Simulation summary

orthorhombic indium(I) iodide (InI) (space group Cmcm, no. 63), (010) slab, 12.4 Å film
functional: LDA (VWN)
computed bandgap energy: 1.60 eV

hexagonal germanium (Ge) (space group P6<sub>3</sub>/mmc, no. 194), (0001) slab, 5.0 Å film
functional: WC
computed bandgap energy: 0.00 eV

δ-titanium mononitride, (001) slab, 16.8 Å film
functional: RPBE
computed bandgap energy: 0.00 eV
measured: bulk TiN (rock-salt (B1), Fm-3m): band gap 0 eV (a metal, no gap)

tetragonal RuIr (space group P4/mmm, no. 123), (110) slab, 5.7 Å film
functional: DFT-PBEsol
computed bandgap energy: 0.00 eV

ilmenite-type magnesium metasilicate
functional: HSE06@PBE
computed bandgap energy: 8.39 eV
measured: MgSiO3 (enstatite, Pbca): band gap 8.8 eV (300 K, normal-incidence specular reflectance)

AgInSSe (space group R3m), (11-20) surface, 5.8 Å film
functional: DFT-PBEsol
computed bandgap energy: 0.00 eV

InGaO<sub>2</sub>, sheet
functional: HSEsol
computed bandgap energy: 0.00 eV

rhombohedral In<sub>4</sub>GaAs<sub>5</sub> (space group R3m, no. 160), (11-20) slab, 4.2 Å film
functional: DFT-PBEsol
computed bandgap energy: 1.50 eV
measured: In0.8Ga0.2As (alloy, zinc blende, F-43m): band gap 0.56 eV (film, 77 K, photoluminescence)

LaRuSi3 (space group I4mm), (100) surface, 8.5 Å film
functional: DFT (r2SCAN)
computed bandgap energy: 0.00 eV
measured: bulk LaRuSi3 (I4mm): band gap 0 eV (a metal, no gap)

zinc-blende aluminium phosphide
functional: GW (G0W0@PBE)
computed bandgap energy: 2.24 eV
measured: band gap 2.43 eV

tetragonal zirconium dioxide, (100) slab, 9.0 Å film
functional: DFT-PBEsol
computed bandgap energy: 3.02 eV
measured: bulk ZrO2 (tetragonal, P42/nmc): band gap 5.8 eV

rhombohedral InAl<sub>3</sub>O<sub>6</sub> (space group R3, no. 146)
functional: HSE06@PBE
computed bandgap energy: 5.42 eV

monoclinic GeSi<sub>2</sub> (space group C2/m, no. 12), (100) slab, 17.5 Å film, hydrogen-capped
functional: hybrid DFT (HSE06)
computed bandgap energy: 1.41 eV

tetragonal GaAlWO<sub>6</sub> (space group P-42<sub>1</sub>m, no. 113), (100) slab, 4.6 Å film
functional: PBE0@PBE
computed bandgap energy: 5.11 eV

trigonal In<sub>3</sub>As<sub>2</sub>Sb (space group P3m1, no. 156)
functional: hybrid DFT (HSE06)
computed bandgap energy: 0.00 eV

rhombohedral potassium chromium disulfide (KCrS<sub>2</sub>) (space group R-3m, no. 166), (11-20) slab, 3.6 Å film
functional: DFT (r2SCAN)
computed bandgap energy: 0.00 eV

tetragonal Mg<sub>2</sub>HfSiAs<sub>4</sub> (space group I-4, no. 82)
functional: AM05
computed bandgap energy: 0.95 eV

anatase HfO2 (space group I41/amd), (110) surface, 7.0 Å film
functional: HSE06@PBE
computed bandgap energy: 5.09 eV
measured: bulk HfO2 (phase not stated): band gap 5.6 eV

rhombohedral In<sub>2</sub>TeSe (space group R3m, no. 160), sheet, 1 layer
functional: HSE06@PBE
computed bandgap energy: 1.78 eV

rhombohedral CsGeCl3 (space group R3m), (11-20) surface, 3.9 Å film
functional: DFT-PBE
computed bandgap energy: 3.52 eV

orthorhombic ScBiO<sub>2</sub>S (space group Cmcm, no. 63)
functional: HSEsol
computed bandgap energy: 2.29 eV

monoclinic In<sub>2</sub>AlP<sub>3</sub> (space group Cc, no. 9), (010) slab, 12.2 Å film
functional: HSE06@PBE
computed bandgap energy: 1.88 eV

orthorhombic PdSeS (space group Pca2<sub>1</sub>, no. 29), (100) slab, 8.5 Å film
functional: DFT-PBE
remark: doubtful: the gap is so narrow that the bands may be crossed or inverted
computed bandgap energy: 0.08 eV
measured: bulk PdSeS (PdS2 type): band gap 0.65 eV

B1 magnesia, (001) slab, 12.6 Å film
functional: HSEsol
computed bandgap energy: 5.08 eV
measured: bulk MgO (Fm-3m): band gap 7.8 eV (direct)

orthorhombic InAlP<sub>2</sub> (space group Pmn2<sub>1</sub>, no. 31), (100) slab, 4.0 Å film
functional: hybrid DFT (HSE06)
computed bandgap energy: 2.86 eV
measured: Al0.5In0.5P (alloy, F-43m): smallest direct gap 2.69 eV (film, 5 K)

orthorhombic HfZrTi<sub>6</sub>N<sub>8</sub> (space group Amm2, no. 38)
functional: DFT (LDA)
computed bandgap energy: 0.00 eV

hexagonal Cd<sub>2</sub>SSe (space group P6<sub>3</sub>mc, no. 186), (10-10) slab, 7.3 Å film
functional: HSE06@PBE
computed bandgap energy: 1.88 eV

monoclinic Ag<sub>3</sub>In<sub>2</sub>BiO<sub>6</sub> (space group C2/m, no. 12)
functional: PBEsol0
computed bandgap energy: 3.65 eV

CdHgSSe (space group R3m), (11-20) surface, 6.3 Å film
functional: HSEsol
computed bandgap energy: 2.06 eV

monoclinic SnGeSi<sub>10</sub> (space group Pm, no. 6)
functional: DFT-PBEsol
remark: doubtful: the gap is so narrow that the bands may be crossed or inverted
computed bandgap energy: 0.06 eV

tetragonal RhCoAl<sub>2</sub> (space group P4/mmm, no. 123), (110) slab, 8.3 Å film
functional: DFT (r2SCAN)
computed bandgap energy: 0.00 eV

orthorhombic SnSeS (space group Imma, no. 74)
functional: HSE06@PBE
remark: doubtful: the cells may differ in a second way, such as a distortion that only some of them made, so their differences needn't come from the stated change
computed bandgap energy: 1.06 eV
measured: SnSeS (alloy, P-3m1): band gap 1.59 eV (nanostructure, diffuse reflectance)